First-principles data

| crystal | space group | system | theory | theoretical smallest direct gap [eV] | experimental value |
|---|---|---|---|---|---|
| Rb2PtTe2 | Immm | - | DFT-LDA | 1.322 | - |
| cuprite (dicopper oxide) | - | 10 GPa | GW (G0W0@PBE) | 0.908 | Cu2O (Pn-3m) at ambient pressure: band gap 2.0 eV (bulk) |
| InGaAlSb3 | Imm2 | - | MS2 | 0.551 | - |
| CaMg2Sb2 | P-3m1 | +1% biaxial (0001) strain at constant perpendicular cell length | hybrid DFT (HSE06) | 1.861 | - |
| AlBP2 | P3m1 | biaxial ε∥ = +1%, (11-20) plane | WC | 1.135 | - |
| ordered Sc0.5Al0.5N | P-4m2 | +2% biaxial (001) strain at constant perpendicular cell length | DFT (PBE) | 2.882 | - |
| Li2O | Fm-3m | at 6 GPa | PBEsol+D3 | 5.781 | - |
| ordered Cd0.5Zn0.5Se | P-4m2 | - | revPBE | 0.921 | Cd0.5Zn0.5Se (alloy, F-43m): band gap 2.1 eV (experimental value quoted from Adachi's 2009 compilation) |
| SrMg2N2 | P-3m1 | ε_[11-20] = +1.6%, uniaxial | r2SCAN+D4 | 2.384 | - |
| ZnSiN2 | P3m1 | - | hybrid DFT (HSE06) | 2.042 | - |
| zinc monoxide | - | biaxial ε∥ = +1.5%, (0001) plane | PBE0@PBE | 3.326 | unstrained ZnO (hexagonal, P63mc): band gap 3.3 eV |
| marcasite-type FeSe2 | Pnnm | - | GW (G0W0@PBE) | 0.944 | - |
| cadmium(II) telluride | - | - | GLLB-SC | 1.450 | band gap 1.49 eV (300 K) |
| α-quartz SiO2 | P3121 | - | PBE+D3 | 6.132 | SiO2 (P42/mnm): optical gap 8.75 eV (single crystal, 290 K, optical absorption threshold) |
| c-boron nitride | - | 16 GPa | r2SCAN+D3(BJ) | 9.803 | BN (hexagonal (layered), P63/mmc): smallest direct gap 6.42 eV (film, 300 K, photocurrent excitation spectroscopy) |
| B1 barium monosulfide | - | - | DFT (PBEsol) | 2.128 | smallest direct gap 3.94 eV (NaCl type, single crystal, 2 K, direct gap at X point) |
| zinc monoselenide | - | ε_[111] = -2%, uniaxial | LDA+SOC | 0.961 | unstrained ZnSe (cubic, F-43m): band gap 2.6 eV |
| LiC | Immm | biaxial ε∥ = +0.8%, (001) plane | DFT-LDA | 3.393 | - |
| InAl2PAs2 | P3m1 | -0.75% uniaxial strain along [1-100] | PBEsol+D3(BJ) | 0.874 | - |
| hexagonal zinc(II) sulfide | - | biaxial ε∥ = +1%, (0001) plane | hybrid DFT (HSE06) | 3.527 | unstrained ZnS (2H, P63mc): band gap 3.91 eV (2 K, gap at Gamma) |
| zinc-blende cadmium(II) sulfide | - | ε_[111] = +1.2%, uniaxial | HSE06@PBE | 1.991 | unstrained CdS (F-43m): band gap 2.5 eV |
| rock-salt potassium bromide | - | 3 GPa | GW (G0W0@LDA) | 7.328 | KBr (rock salt, Fm-3m) at ambient pressure: band gap 7.4 eV (mostly low-temperature values) |
| zinc-blende GaP | F-43m | -1.2% biaxial strain in the (001) plane | GW (G0W0@PBE) | 2.853 | unstrained GaP (zincblende, F-43m): smallest direct gap 2.89 eV (0 K) |
| LiBaAs | P-6m2 | 1.5 GPa | HSE06@PBE | 1.215 | - |